Ga$_2$GeN$_4$Zn (space group I$\bar{4}$, no. 82) by HSE06 => calculated bandgap 2.87 eV; vs measured: Ga2GeN4Zn (alloy, P63mc): band gap = 3.02 eV
MgPd$_3$Ti$_2$ (space group P4/mmm, no. 123), fixed MgSc$_2$Pd$_3$ cell by PBEsol => density of states N(E) averaged over approximately E$_F$ ± 0.2 eV 1.183 states/eV per atom, spin polarization near the Fermi level 16.41 %, highest spin magnetic moment among all atomic sites 0.320 μ_B, Drude plasma energy ħω_p averaged over directions 4.186 eV, Drude plasma frequency for light polarized in the basal plane 4.165 eV, Drude plasma energy ħω_p along the c axis 4.229 eV
ordered Sn$_{0.5}$Si$_{0.5}$O$_2$ (space group Cmmm, no. 65) by PBEsol => average volume per atom 10.0 Å3/atom
ilmenite NiTiO3 (space group R-3), -1% uniaxial strain along [0001] by HSE06 (remark: not the ground state) => calculated bandgap 4.07 eV
Cd$_3$Ir$_2$ (space group P$\bar{3}$m1, no. 164) by vdW-DF-C09 => density of states N(E) averaged over approximately E$_F$ ± 0.2 eV 0.631 states/eV per atom
Ag$_5$MgSr (space group I$\bar{4}$m2, no. 119), uniaxial [001] strain of -0.75% by PBEsol => density of states N(E) averaged over approximately E$_F$ ± 0.2 eV 0.392 states/eV per atom, E$_{strain}$ 0.350 meV atom⁻¹, uniaxial normal stress (compression negative) -0.785 GPa
CsSbSn (space group R3m, no. 160) by HSE06 => calculated E$_g$^dir 0.623 eV
ordered BeCdS$_{0.5}$Te$_{1.5}$ (space group Pmm2, no. 25) by PET-MAD-S 1.6 (machine-learned potential) => average volume per atom 26.0 Å3/atom